First-principles data

At the PBE0@PBE level, neutral V(O) (site 2 of 3) in Ge3SiO8 (space group Immm, orthorhombic) (supercell size: 36 atoms) shows a calculated largest Eg near the Fermi energy of 4.523 eV and a calculated occupied-unoccupied gap of 4.523 eV.
According to DFT-PBEsol, L12 Pd3Pt (space group Pm-3m) (remark: doubtful) has an average DOS within approximately ±0.4 eV of the Fermi level of 1.551 states/eV per atom.
According to DFT (r2SCAN), a two-dimensional structure of RhAsI (space group P3m1, trigonal) (1L nanosheet) (remark: doubtful) has a workfunction of 4.78 eV.
According to PBE0, neutral V(Pb) in rock-salt PbSe (space group Fm-3m, cubic) (supercell size: 32 atoms) (remark: doubtful) has a total spin magnetic moment of the cell of 2 Bohr magnetons.
At the DFT (r2SCAN) level, the (100) surface of LaSi2TaO8 (space group I-4m2) (10.3 Å film) shows a conduction band minimum below the vacuum level of 3.75 eV.
At the DFT-PBEsol level, neutral V(Na) in NaAlSi (sodium aluminum silicide) (space group P4/nmm, tetragonal) (vs. pure elements, 24 atoms/cell) shows a defect formation energy of 1.09 eV.
At the DFT (r2SCAN) level, a thin film exposing the (0001) face of Ge3N4 (ca. 8 Å thick, outermost nitrogen exchanged for arsenic) shows a valence band maximum below the vacuum level of 5.79 eV.
At the DFT (LDA) level, ε-MoO3 shows a mean atomic volume of 11.8 Å^3/atom. As measured, MoO3 (Pnma) has a volume of 12.69 Å³/atom (diffraction).
According to r²SCAN+rVV10, a (010) slab of HfTaNbC3 (hafnium tantalum niobium carbide) (space group Imm2, orthorhombic) (slab thickness = 9.0 Å) has a calculated VBM–CBM gap of 0.00 eV.
At the PET-OMAD-S (machine-learned potential) level, HfZr2TiN4 (hafnium zirconium titanium nitride) (space group P2/m, monoclinic) shows a G_VRH of 137.0 GPa, a VRH-averaged elastic modulus E of 346.9 GPa and a VRH Poisson's ratio of 0.266.
According to PBE+D3(BJ), a sheet of hexagonal GaTe (space group P63/mmc) (1 layer) has a conduction band minimum below the vacuum level of 3.80 eV.
According to DFT-PBE, a (0001) slab of alpha-quartz SiO2 (slab thickness = 11.0 Å) has a conduction band minimum below the vacuum level of 4.72 eV. As measured, SiO2 (amorphous) has an electron affinity of 0.9 eV (298 K).
According to MS2, the (10-10) surface of wurtzite MgO (space group P63mc) (11.4 Å film) has a calculated direct gap Eg,dir of 3.271 eV. As measured, bulk MgO (Fm-3m) has a band gap of 7.8 eV (direct).
According to MACE-MPA-0 (machine-learned potential), ReW2MoO12 (rhenium tungsten molybdenum oxide) (space group P4mm, tetragonal) has a frequency of the highest optical mode at Γ in the computed cell of 977.0 cm^-1.
According to PET-OMat-S (machine-learned potential), rock-salt LiCl (space group Fm-3m, cubic) has a polycrystalline longitudinal sound velocity of 5.359 km/s, an isotropic aggregate VS of 3.147 km/s and an elastic Debye temperature θD of 403.9 K. When LiCl (Fm-3m) is measured, the longitudinal speed of sound is 5.273 km/s (rock salt, 295 K, Hill average of single-crystal constants, ultrasonic pulse), the transverse speed of sound is 3.058 km/s (NaCl structure, polycrystal, derived from elastic constants and density, VRH average) and the Debye temperature is 422 K.
At the PBE+D3(BJ) level, Hf(V) in SbVS4 (space group P-6m2, hexagonal) (1/4 substitution) shows an average DOS within approximately ±0.4 eV of the Fermi level of 0.454 states/eV per atom, a spin polarization around the Fermi energy of 5.74 %, a total spin magnetic moment of the cell of 3.452 Bohr magnetons and a largest atomic spin magnetic moment of 1.024 Bohr magnetons.
At the revPBE level, Rb2BiAsO6 (space group Fm-3m, cubic) shows a mean atomic volume of 15.3 Å^3/atom.
According to DFT-PBE, the (110) surface of Ni2Cu3 (space group I4/mmm) (3.5 Å film) has a calculated VBM–CBM gap of 0.00 eV.
At the revPBE level, TiSiO4 (space group I41md) shows a hole effective mass (harmonic mean over directions) of 1.687 m_0.
According to DFT-PBEsol, a (10-10) slab of Cs2MgCdBr6 (cesium magnesium cadmium bromide) (space group P-3m1, trigonal) (slab thickness = 13.1 Å) has a surface energy γ of 0.09 J/m².
At the DFT-PBE level, neutral Cd(Au) (13-fold site) in γ-brass Au5Cd8 (supercell size: 26 atoms) shows a mean outward relaxation of the nearest neighbours around the defect of 0.041 Å and a largest atomic shift in the host crystal of 0.158 Å.
At the r²SCAN+D4 level, a (100) slab of intermetallic K2Au3 (space group Immm, orthorhombic) (slab thickness = 9.7 Å) (remark: doubtful) shows a workfunction of 2.77 eV.
At the RPBE level, the (111) surface of bcc Fe (space group Im-3m) (4.0 Å film) (remark: doubtful: it includes the strain energy of another functional's geometry) shows a surface energy γ of 2.43 J/m². When Fe (Im-3m) is measured, the mean surface energy is 1.95 J/m² (in ultra high vacuum or helium).
According to DFT-PBE, a (10-10) slab of intermetallic WCu5 (space group P6_322, hexagonal) (slab thickness = 3.9 Å) has a workfunction of 4.08 eV.
According to PBE+D3(BJ), a two-dimensional structure of BiSbSe2Te (space group R3m, rhombohedral) (2 ML) has an avg. NN distance rNN of 2.903 Å, a thickness excluding van der Waals radii of 16.87 Å and a mean interlayer d-spacing of 9.644 Å.
At the PET-OMAD-S (machine-learned potential) level, CuAu-type InGaP2 shows a mean atomic volume of 22.7 Å^3/atom.
At the PET-OMAD-S (machine-learned potential) level, Se substituting for As in In3AsSb2 (space group P-3m1) (1 in 4) shows a substitutional energy of -0.79 eV.
At the SevenNet-0+D3(BJ) (machine-learned potential) level, a two-dimensional structure of BiSbTe3 (space group Cm, monoclinic) (1L nanosheet) shows an E_f of -0.11 eV/atom.
At the DFT-PBEsol level, CuCd2ScS4 (copper cadmium scandium sulfide) (space group I-42m, tetragonal) shows a density of 4.274 g/cm3, an avg. NN distance rNN of 2.370 Å, a lattice parameter a of 5.619 Å, a c of 11.36 Å and an avg. distance from Cd to its 4 NNs of 2.520 Å.
At the DFT-PBE level, a (100) slab of Ga3Al2As3Sb2 (space group I-4m2, tetragonal) (slab thickness = 6.3 Å) shows a surface energy γ of 0.56 J/m².
According to PET-MAD-S 1.6 (machine-learned potential), ZrSiC2 (space group R3m, rhombohedral) (remark: doubtful: the cell is unstable against strain in DFT) has an elastic stiffness c44 of 29.35 GPa, a VRH Poisson's ratio of 0.327, a polycrystalline longitudinal sound velocity of 7.333 km/s, an isotropic aggregate VS of 3.716 km/s and an elastic Debye temperature θD of 521.9 K.
At the DFT (r2SCAN) level, a (100) slab of Ti2SiGe (space group Pmn2_1, orthorhombic) (slab thickness = 5.5 Å) shows a surface energy γ of 1.74 J/m².